MgSe2 (Pnnm), (101)-oriented surface, Se-terminated, with Mg beneath, from the bulk band edges by r²SCAN => EA 4.08 eV
zinc silicate-III (Pnma), (100)-oriented surface, Zn2O2-terminated, with O beneath, from the bulk band edges by r²SCAN => EA 3.70 eV
K2CuCl4·2H2O (P42/mnm), (110) surface, ending in half a plane of K over Cl, from the bulk band edges by r²SCAN => EA 4.24 eV
Bi3Mn2Sb3O14 (R-3m), (11-20)-oriented surface, terminated by half a plane of Bi2Sb2, with 2 O beneath, from the bulk band edges by r²SCAN+U => EA 2.89 eV
Ti3Sn7O20 (Cmmm), (110) surface, ending in 5 O over TiSn4, from the bulk band edges by HSE => EA 5.34 eV
C2H20CuLi2N6O22P6 (P-1), (001)-oriented surface, terminated by H (out of LiH), with HN (out of HNO), H (out of CH), N, C (out of CH), O (out of HNO), H, Li (out of LiH) and HN beneath, from the bulk band edges by HSE => EA 3.38 eV
AgBiFe2O6(O2) (P1), (111)-oriented surface, O-terminated, with O and FeO beneath, from the bulk band edges by HSE => EA 5.62 eV
MgZn3O4 (Pmn21), (100) surface, ending in Zn2O2 over MgZnO2, from the bulk band edges by r²SCAN => EA 4.60 eV
PtP2O6 (Pmna), (010)-oriented surface, terminated by half a plane of Pt, with 2 O beneath, from the bulk band edges by HSE => EA 4.12 eV
AgVP2S6 (P2/c), (110) surface, ending in half a plane of S over S, Ag, P, half a plane of S and S, from the bulk band edges by HSE => EA 4.91 eV
Ca2Bi (I4/mmm), (101)-oriented surface, Ca-terminated, with Ca and Bi beneath, from the bulk band edges by HSE => EA 2.52 eV
Ag2In2Te3S (C2), (110) surface, ending in Ag over Te, from the bulk band edges by HSE => EA 4.35 eV
PrSiP3 (Pna2_1), (110)-oriented surface, Pr-terminated, with P, Pr, SiP, SiP2, P, Si, 4 P, P and PrP2 beneath, from the bulk band edges by r²SCAN (remark: 4f levels left out) => EA 3.91 eV
BaPr2MnS5 (I4/mcm), (102)-oriented surface, Pr-terminated, with S beneath, from the bulk band edges by r²SCAN (remark: 4f levels left out) => EA 3.47 eV
vanadium trioxide (C2/c), (100)-oriented surface, O-terminated, with V beneath, from the bulk band edges by r²SCAN+U => EA 3.45 eV
AuPS4 (P-1), (01-1)-oriented surface, S-terminated, with S and S beneath, from the bulk band edges by HSE => EA 4.56 eV
Cu2MnSiSe4 (Pmn21), (010) surface, ending in 2 Se over 2 Cu, from the bulk band edges by HSE => EA 3.52 eV
InCr5Se8 (Cm), (40-1)-oriented surface, terminated by 2 Se, with Cr and CrSe beneath, from the bulk band edges by HSE => EA 4.83 eV
14H-SiC (P3m1), (10-10) surface, ending in SiC (out of Si5C5) over Si3C3 (out of Si5C5) and Si4C4, from the bulk band edges by r²SCAN => EA 3.74 eV [lab value: SiC (4H, P63mc): electron affinity = 3.2 eV]
Al2GeS (I-42d), (110)-oriented surface, Al2GeS-terminated, with Al2GeS beneath, from the bulk band edges by HSE => EA 3.74 eV
GdPS (Pnma), (001)-oriented surface, S-terminated, with S and Gd beneath, from the bulk band edges by r²SCAN => EA 4.96 eV
K2Ni3S4 (Fddd), (001)-oriented surface, K-terminated, with 2 S beneath, from the bulk band edges by r²SCAN => EA 2.20 eV
Na2LiBe2F7 (P-42_1m), (110)-oriented surface, BeF-terminated, with 2 F beneath, from the bulk band edges by HSE => EA 0.33 eV
Ba2MnS3 (Pnma), (001) surface, ending in Ba over S, from the bulk band edges by HSE => EA 1.60 eV
Ba5Sb3 (P6_3/mcm), (10-11)-oriented surface, terminated by half a plane of Ba, with Sb, Ba, BaSb, Ba, Sb, 2 Ba and Sb beneath, from the bulk band edges by HSE => EA 2.44 eV
KZn(BH4)Cl2 (P2_1/m), (100)-oriented surface, terminated by half a plane of K, with H and Cl beneath, from the bulk band edges by r²SCAN => EA 0.15 eV
Ba2SiTe4 (P2_1/m), (10-1)-oriented surface, Ba-terminated, with Te beneath, from the bulk band edges by r²SCAN+rVV10 => EA 2.75 eV
Mn2O(BO3) (P2_1/c), (10-1)-oriented surface, terminated by O (out of Mn2O3B), with Mn2O2B (out of Mn2O3B) and O beneath, from the bulk band edges by HSE => EA 3.13 eV
VO3 (C2/m), (001)-oriented surface, terminated by 2 O, with 2 V beneath, from the bulk band edges by HSE => EA 6.64 eV
beta-tin(II) selenide, (010)-oriented surface, Sn-terminated, with Se beneath, from the bulk band edges by HSE => EA 3.86 eV [lab value: SnSe (orthorhombic (GeS-type, Pnma)): electron affinity = 4.03 eV ((100) face, photoemission plus optical absorption)]
BaO3 (Aea2), (010) surface, ending in O over BaO, from the bulk band edges by r²SCAN => EA 1.82 eV
BaMg2(BO3)2 (P-1), (001)-oriented surface, terminated by half a plane of Ba, with O beneath, from the bulk band edges by r²SCAN => EA -0.20 eV